| Compound | Space group | System | Theory | Calculated band gap [eV] | measured |
|---|---|---|---|---|---|
| InSb-IV | Cmcm, orthorhombic | uniaxial strain ε = +1.2% along [100] | DFT-HSE06 | 0.00 | unstrained InSb (zinc blende, F-43m): band gap = 0.23 eV (literature experimental data extrapolated to 0 K) |
| orthorhombic BaPbLu4O8 | Amm2, orthorhombic | - | DD-PBE0+SOC | 4.48 | - |
| hexagonal AuCu5 | P-62m, hexagonal | lattice fixed to that of AuZn5 | DFT-HSE06 | 0.00 | - |
| La5Cu | P4/mmm | - | r2SCAN+rVV10+SOC | 0.00 | - |
| tetragonal BaAuGe3 | I4mm, tetragonal | lattice fixed to that of BaIrGe3 | DFT-HSE06 | 0.00 | - |
| orthorhombic CdSn2O5 | Cmcm, orthorhombic | - | DFT (LDA) | 0.41 | - |
| orthorhombic Cs2Rb2TeHI | Imm2, orthorhombic | - | PBEsol+D3(BJ) | 2.21 | - |
| monoclinic AlNbO4 | P2/c, monoclinic | -2% (100) biaxial strain | DFT-PBEsol | 3.31 | - |
| rhombohedral Cd2In2O5 | R3m, rhombohedral | - | sX-LDA | 1.48 | - |
| monoclinic CsPdBr3 | C2/m, monoclinic | (100) biaxial strain, ε∥ = +4.5%, ε⊥ = 0 | M06-SX | 3.21 | - |
| rhombohedral Ga2Al2BAs5 | R3m, rhombohedral | +1% (10-10) biaxial strain | r2SCAN50 | 3.01 | - |
| tetragonal Sr2ScTaO6 | I4/m, tetragonal | - | WC | 3.47 | - |
| monoclinic LiCuGa2Se2S2 | C2, monoclinic | (010) biaxial strain, ε∥ = +2.4%, ε⊥ = 0 | GLLB-SC | 2.48 | - |
| tetragonal NbVIr2 | P4/mmm, tetragonal | - | TM | 0.00 | - |
| rhombohedral Na3CrH6 | R-3, rhombohedral | - | DFT-HSE06 | 4.70 | - |
| rhombohedral Ba3In4O9 | R-3, rhombohedral | - | PBE0-1/3 | 4.52 | - |
| TaZr2Mn | Immm | - | HISS | 0.00 | - |
| rhombohedral InAl3PSb3 | R3m, rhombohedral | uniaxial strain ε = -2% along [11-20] | DD-r2SCANH+SOC | 0.91 | - |
| hexagonal TiZr2 | P6/mmm, hexagonal | - | DFT-r2SCAN | 0.00 | - |
| KNaZnO2 | C2/c | - | DFT-r2SCAN | 2.39 | - |
| monoclinic Cs2Au2Te5Se | C2, monoclinic | - | DD-RSH-CAM+SOC | 1.36 | - |
| tetragonal SiO2 | I4/m, tetragonal | - | DD-r2SCANH | 10.92 | SiO2 (P3221): optical gap = 9.65 eV (low-loss EELS onset) |
| MgCdSTe | P3m1 | -0.5% uniaxial strain along [0001] | DFT-PBEsol | 0.57 | - |
| monoclinic Ga4Al4P3As5 | Cm, monoclinic | - | PBE0 | 2.66 | - |